Calculated properties

According to DFT (r2SCAN), monoclinic Rb2CdZn2O4 [#12] has a volume of 16.1 A^3/atom. According to PET-OMAD-S (machine-learned potential), monoclinic GaIn3As4 [#10] (at a pressure of 6 GPa) has a volume of 20.4 A^3/atom. At the PET-MAD-S 1.6 (machine-learned potential) level, orthorhombic Ba2Cu3S5 [#65] (+3% isotropic strain within the (001) plane) shows a volume of 24.9 A^3/atom. At the DFT-PBEsol level, trigonal Al3PAs2 [#156] (at a pressure of 3 GPa) shows a volume of 21.3 A^3/atom. According to r²SCAN+SOC, NbS [I41md] has a volume of 15.6 A^3/atom. Experimentally, NbS (P-6m2) has a volume of 15.55 Å³/atom (diffraction). At the DFT (LDA) level, orthorhombic Cu2SiS2Te [#44] (at a pressure of 12 GPa) shows a volume of 17.2 A^3/atom. According to DFT (r2SCAN), rhombohedral NaKCl2 [#166] has a volume of 26.1 A^3/atom. According to bond-order (force field), wurtzite cadmium selenide (+1% isotropic strain within the (10-10) plane) has a volume of 27.9 A^3/atom. Experiment gives unstrained CdSe (P63mc) a volume of 28.05 Å³/atom (diffraction). At the PET-OMAD-S (machine-learned potential) level, ZrSnO4 [P21/c] shows a volume of 12.5 A^3/atom. At the DFT (r2SCAN) level, tetragonal Na2AlGaS4 [#82] shows a volume of 22.6 A^3/atom. At the PET-OMat-S (machine-learned potential) level, rhombohedral Zn2STe [#160] shows a volume of 24.7 A^3/atom. According to DFT (r2SCAN), IrPtGeSi [Pmn21] has a volume of 15.2 A^3/atom.